Calculated properties

We ran r2SCAN on NaYTe4O10 [P42/nbc] and found that its computed bandgap is 3.74 eV.
We ran HSE06 on russellite bismuth tungstate and found that its computed bandgap is 3.52 eV.
Experiment gives InNd4S9Sb (tetragonal) a band gap of 2.12 eV. We ran CAM-B3LYP on InNd4S9Sb [P4_32_12, tetragonal] (r²SCAN-relaxed geometry) (remark: 4f levels left out) and found that its computed bandgap is 5.90 eV.
Experiment gives V2O5 (Pmmn) a band gap of 2.17 eV (n-type, bulk oxide). We ran HSE06 on α-vanadium(V) oxide and found that its computed bandgap is 3.73 eV.
In experiments on SrB4O7 (Pmn21), the optical gap is 10.33 eV (orthorhombic Pmn21, optical absorption edge). We ran r2SCAN0 on strontium tetraborate [Pmn2_1, orthorhombic] and found that its computed bandgap is 10.50 eV.
Experiment gives ZnSnSb2 (I-42d) a band gap of 0.4 eV (chalcopyrite). We ran PBE on chalcopyrite-type zinc tin antimonide and found that its computed bandgap is 0.00 eV.
When rock-salt uranium monoxide is calculated with HSE06, corrected for spin-orbit coupling, the computed bandgap is 0.00 eV.
When Cs2Sb [Pnma] is calculated with LDA, the computed bandgap is 0.34 eV.